Computed values

compound	space group	system	method	remark	result	expt.
GaBNP	P-6m2	-	PBE+D3(BJ)	-	computed largest energy gap near the Fermi level 0.278 eV; computed HOMO-LUMO gap 0.278 eV	-
FeNbSe4	Cm	isolated sheet, layer count 5	LDA	doubtful: it includes the strain energy of another functional's geometry	cleavage energy Ecl 0.22 J/m^2	-
Al2TaTi	P2/m	Ge dopant on an Al site (next to 6 Al, 2 Ta and 4 Ti), sublattice concentration 1/18	PBE	-	lattice constant a 5.010 Å; unit-cell edge length b 2.872 Å; c 5.080 Å; ⟨d⟩ from the doped site to its 12 NNs 2.886 Å; change in average atomic volume -0.084 %	-
CrB-type NiZr	-	(001)-oriented surface, film 12.2 angstroms in thickness	PW91	-	D(E) averaged from about 0.2 eV below to about 0.2 eV above EF 0.847 states/eV per atom	-
Pt4SSe3Te4	P3m1	As dopant on a Te site (site 2 of 4), 8.33% As-doped	PBE+D3(BJ)	-	lattice constant a 3.883 Å; c 19.45 Å; ⟨d⟩ from the doped site to its 3 NNs 2.535 Å; change in average atomic volume -0.938 %	-
AlO3Sc	R3c	(11-20)-oriented surface, film 5.1 angstroms in thickness	LDA	doubtful: it includes the strain energy of another functional's geometry	surface energy γ 1.74 J/m^2	-
Ba2MgO6Re	Fm-3m	neutral Ba vacancy, pure-element reservoirs, 30-atom supercell	MACE-MPA-0 (machine-learned potential)	-	defect formation energy 4.06 eV	-
Al2Hf3N2Zr3	Amm2	neutral Hf on the Zr site (14-fold site), 30-atom supercell	PBEsol	-	D(E) averaged from about 0.4 eV below to about 0.4 eV above EF 0.533 states/eV per atom	-
AlF7Na2Ni weberite	-	-	PBEsol	-	lattice constant a 7.028 Å; unit-cell edge length b 10.03 Å; c 7.347 Å	a = 7.07, b = 10.04, c = 7.31 Å (powder, on the paper's own axes)
TiAl3-type Ga3Nb	-	(100)-oriented surface, film 3.8 angstroms in thickness	WC	doubtful: it includes the strain energy of another functional's geometry	surface energy γ 1.78 J/m^2	-
ordered Ge0.125Si0.875	C2/m	-	PET-OMat-S (machine-learned potential)	-	E_form 0.01 eV per atom	-
B2 MnNi	-	(110)-oriented surface, film 10.1 angstroms in thickness	revPBE	-	work function 4.30 eV	-
InP	-	(110) film, about 8 Å thick, with N for the outermost P	HSE06	doubtful: the step to a band edge, which was taken from another method's bands, may not hold here	computed Eg 0.52 eV	-
ScSbSe2Te	R3m	sheet, 1 layer	PBE	doubtful	ionization potential (IP) 4.79 eV	-
AgC2KMo2	P-6m2	neutral Ag vacancy, 24-atom supercell	LDA	-	D(E) averaged from about 0.4 eV below to about 0.4 eV above EF 0.689 states/eV per atom	-
ferroelectric orthorhombic HfO2	-	-	SevenNet-l3i5 (machine-learned potential)	-	cell volume per atom 11.3 Å3/atom	HfO2 (P21/c): volume 11.53 Å³/atom (diffraction)
HfSe8TiZr2	P2/m	isolated sheet, layer count 2	LDA	doubtful: the gap is so narrow that the bands may be crossed or inverted	computed Eg^dir 0.078 eV	-
N3NbTa2	P-6	neutral Nb vacancy, 36-atom supercell	PBEsol	-	average displacement of first-nearest-neighbor atoms away from the defect site 0.056 Å; maximum atomic displacement in the host lattice 0.091 Å	-
AuIn2Sb2	P2/c	(001)-oriented surface, film 5.7 angstroms in thickness	PBEsol	-	mean NN distance 2.721 Å; slab thickness between the outermost nuclei 3.155 Å; shortest interatomic distance 2.678 Å	-
HfVO4	Pmn21	W substituting for V, 1 in 4	PBE+U	doubtful	computed largest energy gap near the Fermi level 0.582 eV	-
Al5Mn2	P4/mbm	(100)-oriented surface, film 13.2 angstroms in thickness	PBE	-	work function 4.13 eV	-
Al3InSb2Bi2	Fmm2	-	PBE+D3(BJ)	doubtful: the cell and its end members may not have kept one structure	ΔE_mix vs. P4mm In2SbBi and P4mm Al2SbBi 25.25 meV per atom	-
perovskite-type NbO3Rb	Amm2	neutral Rb vacancy, pure-element reservoirs, 30-atom supercell	r²SCAN	-	defect formation energy 4.93 eV	-
SnTi3	Pm-3m	(111)-oriented surface, film 7.2 angstroms in thickness	PBE	-	work function 4.20 eV	-